First-principles data

According to PBE, SnF4 [C2/c] has an atomic volume of 24.2 Å^3/atom. Experimentally, SnF4 (I4/mmm) has a volume of 13.01 Å³/atom (diffraction). At the r2SCAN+rVV10 level, rock-salt rubidium chloride shows a bulk elastic modulus of 19 GPa. Experimentally, it has a bulk modulus of 15.6 GPa (NaCl structure, 298 K, adiabatic). According to r2SCAN, BaTe2 [C2/c] has a ρ of 5.23 g/cm³, an energy relative to the most stable decomposition products of 21 meV/atom and a cohesive energy of the solid of 3.60 eV/atom. According to r2SCAN, BaSi₂S₅ [P-42₁c] has a net spin moment of 0.00 μB/atom. According to HSE06, Ba₂Ag₂ZnO₂Se₂ [Cmce] has a calculated smallest direct gap of 2.06 eV. At the r2SCAN level, YPO₄ (yttrium phosphate) [Cmcm] shows a calculated smallest direct gap of 6.63 eV. When YPO4 (I41/amd) is measured, the optical gap is 8.55 eV (powder, 7 K, exciton peak in VUV luminescence excitation spectrum). At the r2SCAN level, potassium niobium technetium selenide (K₂Nb₃Tc₃Se₆) [P-6] shows an atomic volume of 23.7 Å^3/atom. According to PBE, tetragonal thorium diarsenide has a net spin moment of 0.00 μB/atom. At the r2SCAN+U level, MnTaO₃F [P4₁] shows a formation energy of -2.96 eV/atom. According to r2SCAN+U, iron vanadium tungsten oxide (FeVWO₇) [P-1] has an atomic volume of 17.6 Å^3/atom. At the r2SCAN level, Y₂O₃ (yttrium oxide) [R-3] shows a ρ of 5.00 g/cm³, an energy relative to the most stable decomposition products of 29 meV/atom and a cohesive energy of the solid of 7.19 eV/atom. As measured, Y2O3 (Ia-3) has a density of 5.01 g/cm³ (298 K) and a cohesive energy of 6.92 eV per atom. According to PBE, intermetallic Ti₅In₃Ga [P6₃/mcm] has a ρ of 6.47 g/cm³, an energy relative to the most stable decomposition products of 42 meV/atom, a cohesive energy of the solid of 4.19 eV/atom and an electronic density of states at the Fermi level N(E_F) of 1.04 per eV per atom. According to PBE, UAu2Si2 [I4/mmm] has a net spin moment of 0.00 μB/atom. According to PBE, lanthanum nickel silicide (LaNi₂Si₂) [I4/mmm] has a bulk elastic modulus of 120 GPa. According to r2SCAN+U, nickel iron chromium oxide (NiFeCrO₄) [Imma] has a net spin moment of 0.00 μB/atom. In experiments on NiFeCrO4 (Fd-3m), the saturation moment per atom is 0.1 μB (per formula unit, saturation at 0 K, neutron diffraction). According to r2SCAN+rVV10, lead mercury telluride (PbHg₃Te₄) [I-42m] has a net spin moment of 0.00 μB/atom. According to HSE06, barium lutetium thorium oxide (BaLu₂ThO₆) [Pmn2₁] has a calculated smallest direct gap of 5.90 eV, a ρ of 8.95 g/cm³ and an energy relative to the most stable decomposition products of 46 meV/atom. At the r2SCAN+U level, Ba₃Cr₂O₈ (barium chromate(V)) [C2] shows an atomic volume of 15.7 Å^3/atom. When Ba3Cr2O8 (R-3m) is measured, the volume is 15.74 Å³/atom (diffraction). According to r2SCAN, iron nickel phosphide (Fe₄NiP) [P-3m1] has a ρ of 7.73 g/cm³, an energy relative to the most stable decomposition products of 101 meV/atom, a cohesive energy of the solid of 4.57 eV/atom and an electronic density of states at the Fermi level N(E_F) of 0.40 per eV per atom. According to r2SCAN, copper tin sulfide (Cu₂SnS₄) [I-4] (remark: the magnetic order is undecided) has a largest atomic magnetic moment of 0.16 μ_B, a volume magnetization μ_0M of 0.06 T, a modulus of the electron spin polarization P(E_F) of 6 % and a magnetic energy difference ΔE = E_other − E_FM (lowest-energy other order) of 1.8 meV per magnetic atom. At the PBE level, NdTeBr [Pmmn] shows a formation energy of -1.63 eV/atom. According to r2SCAN, lithium lutetium oxide (LiLuO₂) [Pmmn] (non-spin-polarized) has a formation energy of -3.15 eV/atom. According to r2SCAN with spin-orbit coupling, bismuth gold sulfide (BiAu₃S₃) [R3c] has a valley splitting at the valence band maximum (r2SCAN) of 0.000 meV. According to r2SCAN, intermetallic RbKPt₃Au₂ [R-3m] (non-spin-polarized) has a formation energy of -0.10 eV/atom.